First-principles data

## Sn2GeSi3N8 (Pm)
PET-MAD-S 1.6+D3(BJ) (machine-learned potential) results
polycrystalline shear modulus in the Voigt-Reuss-Hill approximation: 74.57 GPa
Hill Young's modulus E_H: 192.1 GPa

## Cu6GaSn (P-6m2), Hg substituting for Ga, 1 in 6
r²SCAN results
density of states within about 0.4 eV of the Fermi energy: 0.272 states/eV per atom

## C4 N2 Nb3 Ta3 (Pm, monoclinic)
MACE-MPA-0 (machine-learned potential) results
ΔH_f: -0.4 eV/atom

## 4H-SiC (P63mc, hexagonal), (10-10) surface plane, 5.4 Å film with H-terminated surfaces
GGA-PBEsol results
ionization potential (IP): 5.1 eV

## KAuS (Cmcm), neutral S vacancy, 24-atom cell, from the pure elements
r2SCAN+D3(BJ)-ATM+SOC results
remark: doubtful: it includes the strain energy of another functional's geometry
E_f: 2.6 eV

## O3 Si1 Zn1 (Imm2, orthorhombic), nitrogen at the oxygen position (N_{O}) (site 4 of 4), x_N = 16.7%
LDA results
theoretical max. energy gap near E_F: 1.806 eV
theoretical E_LUMO − E_HOMO: 0.000 eV

## Cd2 Hg2 S3 Se1 (Pmm2, orthorhombic)
LDA results
V/N: 25 Å^3/atom

## NiClI (R3m)
PBE+D3(BJ) results
V/N: 24 Å^3/atom

## cubic TaC, (001) surface plane, slab thickness = 17.9 Å
GGA-PBE results
work function φ: 3.6 eV
observed: work function = 4.3 eV ((001) face, experiment quoted from Aizawa)

## Ag1 Cu4 Rh3 (P3m1, trigonal)
PET-OMat-S (machine-learned potential) results
K_0: 162 GPa

## Sn2ZnO3 (C2/m)
GGA-PBEsol results
V/N: 16 Å^3/atom

## TiSSe (P3m1)
r²SCAN results
density of states within about 0.4 eV of the Fermi energy: 0.205 states/eV per atom

## O4 S2 Si2 Sn1 (P1, triclinic)
GGA-PBEsol results
V/N: 18 Å^3/atom

## MoPI (P63mc), sheet, 2 layers
PBE+D3(BJ) results
density of states within about 0.2 eV of the Fermi energy: 0.491 states/eV per atom

## C1 N2 Nb4 (I4/mmm, tetragonal)
GGA-PBE results
wavenumber of the lowest-lying optical phonon at the Brillouin zone centre (negative if imaginary): 145.8 cm-1

## S1 Se1 W1 (P-3m1, trigonal), iodine at the selenium position (I_{Se}), sublattice concentration 1/8
LDA results
remark: doubtful: it includes the strain energy of another functional's geometry
substitution energy: 1.6 eV

## Co1 P2 (P21/c, monoclinic)
B3LYP results
theoretical minimum vertical band gap: 1.425 eV
observed: band gap = 0.34 eV (powder, temperature dependence of resistivity)

## Mg1 O6 Pb1 Sn2 (R3, rhombohedral)
GGA-PBEsol results
theoretical max. energy gap near E_F: 1.551 eV
theoretical E_LUMO − E_HOMO: 1.551 eV

## C1 Hf1 N2 Zr2 (Cmcm, orthorhombic)
GGA-PBE results
remark: doubtful
density of states within about 0.4 eV of the Fermi energy: 0.247 states/eV per atom

## Ag1 Au2 Pd2 Pt1 (Amm2, orthorhombic)
GGA-PBEsol results
mean bond length at the Pd site for 12-fold coordination: 2.816 Å

## Ag1 Al1 (R-3m, rhombohedral), (10-11) surface plane, slab thickness = 5.1 Å
LDA results
remark: doubtful: it includes the strain energy of another functional's geometry
γ_surf: 1.1 J m⁻²

## Cd4 La1 Na1 P4 (P2/m, monoclinic), (100) surface plane, slab thickness = 14.0 Å
GGA-PBEsol results
electron affinity: 3.4 eV

## Al1 As1 Ga1 P1 (P3m1, trigonal)
PET-OMAD-S (machine-learned potential) results
ΔH_f: -0.4 eV/atom

## C3 Nb1 Ta2 (P-3m1, trigonal), (10-10) surface plane, slab thickness = 8.2 Å
GGA-PBE results
work function φ: 4.2 eV